Within EAM (force field), Au₂Ag (space group C2/m, no. 12) is found to have a volume per atom of 17 Å^3/atom. Within HISS, VTaNb (space group Imma, no. 74) is found to have a volume per atom of 17 Å^3/atom. Within GGA-PBEsol, Al₅Ir (space group Pmmm, no. 47) is found to have a volume per atom of 15 Å^3/atom. TaAl3 (space group P4/mmm) was studied in r2SCAN+SOC, where its volume per atom equals 16 Å^3/atom. Experimentally, TaAl3 (I4/mmm) has a volume of 15.75 Å³/atom (293 K, diffraction). GaMg₃Ca₂ (space group R3̄m, no. 166) was studied in PET-OMat-S (machine-learned potential), where its volume per atom equals 26 Å^3/atom. Within LDA, ordered Mg₀.₇₅Cd₀.₂₅O (space group Pmmm, no. 47) is found to have a volume per atom of 10 Å^3/atom. Rh₃Si₂ (space group C2/m, no. 12) was studied in MACE-MPA-0 (machine-learned potential), where its volume per atom equals 14 Å^3/atom. Cu₃Ni₂Ag (space group P6/mmm, no. 191) was studied in vdW-DF3-opt2, where its volume per atom equals 13 Å^3/atom. Within GGA-PBEsol, ordered In₀.₇₅Ga₀.₂₅As₀.₇₅Sb₀.₂₅ (space group Pm, no. 6) (-0.75% uniaxial strain along [001]) is found to have a volume per atom of 28 Å^3/atom. VSi2 (space group Fddd) (-1.5% biaxial strain in the (100) plane) was studied in AM05, where its volume per atom equals 12 Å^3/atom. In experiments on unstrained VSi2 (P6422), the volume is 12.82 Å³/atom (diffraction). Within Tersoff (force field), zinc-blende SiGe (space group F-43m) (+3.6% biaxial strain in the (111) plane) is found to have a volume per atom of 23 Å^3/atom. Pb₂CaBr₂Cl₄ (space group Cm, no. 8) was studied in rVV10, where its volume per atom equals 31 Å^3/atom. Within r2SCAN+rVV10, NbWS₂Te₂ (space group Cm, no. 8) is found to have a volume per atom of 23 Å^3/atom. Ra2SrCaBr8 (space group C2/m) was studied in HSE06, where its volume per atom equals 37 Å^3/atom. RuHf₃CN₃ (space group Pm3̄m, no. 221) was studied in MACE-MPA-0 (machine-learned potential), where its volume per atom equals 11 Å^3/atom. YAgGa2Al (space group F222) was studied in r2SCAN+D3(BJ)-ATM, where its volume per atom equals 19 Å^3/atom. Within r²SCAN, SnBi₁₂O₂₀ (space group I23, no. 197) (-1.2% uniaxial strain along [111]) is found to have a volume per atom of 16 Å^3/atom. Ag₂BaSiSTe₃ (space group Cm, no. 8) was studied in r2SCANh+SOC, where its volume per atom equals 30 Å^3/atom. Within BLYP, SnIn₂Rh₂ (space group P3̄m1, no. 164) (-3% biaxial strain in the (0001) plane) is found to have a volume per atom of 21 Å^3/atom. MgLu2HfO6 (space group R-3) was studied in r²SCAN, where its volume per atom equals 12 Å^3/atom. CdBe4S2Se3 (space group Imm2) (+1.5% uniaxial strain along [010]) was studied in GGA-PBEsol, where its volume per atom equals 18 Å^3/atom. Within GGA-PBEsol, rutile iridium(IV) oxide (+1.5% uniaxial strain along [001]) is found to have a volume per atom of 11 Å^3/atom. When unstrained IrO2 (P42/mnm) is measured, the volume is 10.68 Å³/atom (diffraction). Sn₃Si₁₁ (space group R3m, no. 160) was studied in PET-OMAD-S (machine-learned potential), where its volume per atom equals 23 Å^3/atom. AlGa₂HgBa (space group I4̄m2, no. 119) was studied in r²SCAN, where its volume per atom equals 24 Å^3/atom. YInF6 (space group Fm-3m) was studied in GGA-PBEsol, where its volume per atom equals 19 Å^3/atom. GaIn₂P₃ (space group P3m1, no. 156) (-1.5% biaxial strain in the (0001) plane) was studied in r²SCAN, where its volume per atom equals 23 Å^3/atom. Ta4Au (space group I4/m) (+2% biaxial strain in the (110) plane) was studied in vdW-DF2, where its volume per atom equals 20 Å^3/atom. AuNbTa (space group P4/nmm, no. 129) was studied in r²SCAN, where its volume per atom equals 18 Å^3/atom. MgB₂SeS₃ (space group Cm, no. 8) (+0.75% biaxial strain in the (100) plane) was studied in GGA-PBEsol, where its volume per atom equals 18 Å^3/atom. MoCoP (space group P-62m) was studied in r²SCAN, where its volume per atom equals 12 Å^3/atom. SrBeSbH (space group P3m1) was studied in r2SCAN+D4, where its volume per atom equals 19 Å^3/atom. ordered Mg₀.₅Zn₀.₂₅Cd₀.₂₅S (space group I4̄, no. 82) was studied in LDA+U, where its volume per atom equals 22 Å^3/atom.